Calculated properties

| Compound | Space group | System | experiment | Theory | Remark | Result |
|---|---|---|---|---|---|---|
| Co5IrNi2Si4 | I-42m | - | - | PBEsol | - | formation enthalpy -0.3 eV per atom |
| monoclinic Bi2OSe2 | C2/m | at the lattice parameters of Bi2OS2 | - | r²SCAN+D3(BJ) | - | calculated direct band gap 1.084 eV |
| monoclinic NiFe | C2/m | - | Fe0.5Ni0.5 (alloy, Fm-3m): saturation moment per atom = 1.69 μB (experimental value quoted from Swartzendruber et al.) | WC | - | net magnetization 1.6 μB per atom |
| trigonal VSiGe | P3212 | - | - | r²SCAN | - | V/N 13 A^3/atom |
| Si7Ge9 | P3m1 | - | - | PET-OMat-S (machine-learned potential) | without LO-TO splitting | top zone-centre optical mode 466 cm^-1 |
| TiSi3C4 | Amm2 | - | - | LC-ωPBE | - | calculated direct band gap 7.537 eV |
| monoclinic Y2Ge2O7 | C2/m | biaxial ε∥ = -1%, (001) plane | unstrained Y2Ge2O7 (P41212): volume = 13.02 Å³/atom (diffraction) | LDA | - | V/N 13 A^3/atom |
| monoclinic ZnTeO4 | P2/c | - | - | r²SCAN+D3(BJ)-ATM+SOC | - | V/N 11 A^3/atom |
| orthorhombic CuSe | Pmmn | at the lattice parameters of CuTe | - | r²SCAN+D3(BJ) | - | density of states N(E) averaged over approximately EF ± 0.2 eV 0.655 states/eV per atom |
| trigonal BaMgS2O8 | P-3m1 | - | - | PBEsol+D3(BJ) | - | calculated band-gap energy 5.8 eV |
| tetragonal LiLa2AuO2Te2 | P-4m2 | - | - | HISS | - | V/N 22 A^3/atom |
| orthorhombic BiSbIn2O6 | Pmn21 | - | - | r²SCAN | - | longest Bi bond length in the first coordination shell 2.218 Å |
| tetragonal ZrPt5As | P4/mmm | - | - | OFR2 | - | formation enthalpy -0.7 eV per atom |
| cubic TiNbV4 | F-43m | - | - | MS2 | - | calculated band-gap energy 0.0 eV |
| rhombohedral ordered Sc0.5Ga0.5N | R-3m | - | - | PBEsol on HSE06 bands + spin-orbit coupling | doubtful | electron mobility (directional average, 300 K) 256.7 cm² V⁻¹ s⁻¹; mobility of electrons within the basal plane at T = 300 K 248.8 cm² V⁻¹ s⁻¹; c-axis component of the electron mobility tensor at 300 K 272.4 cm² V⁻¹ s⁻¹; hole mobility μh at 300 K (averaged over directions) 109.1 cm² V⁻¹ s⁻¹; μh,ab (300 K) 47.15 cm² V⁻¹ s⁻¹; c-axis hole mobility at 300 K 233.0 cm² V⁻¹ s⁻¹ |
| hexagonal CdWN2 | P63mc | at the lattice parameters of ZnWN2 | - | r²SCAN | - | lowest zone-center optical phonon frequency (negative if imaginary) -57.01 cm^-1 |
| monoclinic Ba2ZnO2Br2 | C2/m | - | - | PBEsol | - | θD from the mean sound velocity 212.3 K |
| triclinic CaAuF5 | P-1 | - | - | r²SCAN | - | static εr 6 |
| monoclinic ordered Ba2MgSb1.5As0.5 | Cm | - | - | WC | - | formation enthalpy -1.1 eV per atom |
| hexagonal TaWN2 | P-6 | - | - | MS0 | - | V/N 11 A^3/atom |
| hexagonal Sn5Si | P-62m | - | - | AM05 | - | V/N 24 A^3/atom |
| rhombohedral CaZnAsI | R-3m | - | - | LDA | - | directionally averaged hole effective mass (harmonic mean) 0.266 m_0 |
| LaYS2 | P4/mmm | - | - | SOGGA11 | - | lowest zone-center optical phonon frequency (negative if imaginary) 86.02 cm^-1 |
| tetragonal FeNi3 | P4/mmm | - | - | MACE-MPA-0 (machine-learned potential) | not the ground state | maximum zone-centre vibrational frequency of the computational cell 267.6 cm^-1 |